Simulation summary

Ca2BaO3 (P6_3/mmc); r2SCAN; calculated E_g (direct): 3.72 eV
KMnCl3 (Pnma); r²SCAN+U+rVV10; calculated E_g (direct): 4.80 eV
IrCuO2 (P6_3/mmc); r2SCAN; calculated E_g (direct): 1.54 eV
Cs7(CN)I6 (R3); HSE06; calculated E_g (direct): 5.13 eV
Mn2WF7 (C2); r²SCAN+U; calculated E_g (direct): 3.11 eV; calculated fundamental gap including spin–orbit effects: 2.93 eV
Ru2ZrO7 (Pnna); r²SCAN+rVV10; calculated E_g (direct): 0.36 eV
FeLiSe2 (Cm); HSE06; calculated E_g (direct): 1.79 eV; ρ_calc: 3.91 g cm⁻³; signed distance to the hull of all other phases (positive above): 37 meV/atom
MnCdO3 (R-3c); r²SCAN+U; calculated E_g (direct): 1.04 eV
MoV2O5 (C2/c); r²SCAN+U; calculated E_g (direct): 0.54 eV
MoY2O5 (P4/m); HSE06; calculated E_g (direct): 1.73 eV; ρ_calc: 5.62 g cm⁻³; signed distance to the hull of all other phases (positive above): 22 meV/atom
Ba4Zn3Fe2Si3O16 (P21); HSE06; calculated E_g (direct): 3.16 eV
α-LiSiON; HSE06; calculated E_g (direct): 7.21 eV
Rb4MoS5 (P21); HSE06; calculated E_g (direct): 1.14 eV; calculated fundamental gap including spin–orbit effects: 1.02 eV
Sc3BSe6 (C2/m); r²SCAN+rVV10; calculated E_g (direct): 1.50 eV
Mg3PN (R-3c); HSE06; calculated E_g (direct): 2.39 eV
ZrErSbO5 (C2/m); r²SCAN+rVV10 (remark: 4f levels left out); calculated E_g (direct): 2.96 eV
ReHgCl6 (P3_112); HSE06; calculated E_g (direct): 2.56 eV
V2O5 (C2/m); HSE06; calculated E_g (direct): 3.99 eV [experiment: V2O5 (Pmmn): smallest direct gap 2.3 eV (powder, diffuse reflectance)]
AuGaHfO3 (P21/c); r2SCAN; calculated E_g (direct): 0.56 eV
In2SiTe5 (P-1), non-spin-polarized; r²SCAN+rVV10; calculated E_g (direct): 1.20 eV
NbAu2SbO6 (C2/m); r²SCANh; calculated E_g (direct): 2.42 eV; ρ_calc: 7.97 g cm⁻³; signed distance to the hull of all other phases (positive above): 71 meV/atom
CaSiO3 (C2/c); HSE06; calculated E_g (direct): 6.59 eV
Fe2LiRbO4 (P1); r²SCAN+U; calculated E_g (direct): 3.48 eV
GaCdTe2I (Cm); HSE06; calculated E_g (direct): 1.97 eV; calculated fundamental gap including spin–orbit effects: 1.69 eV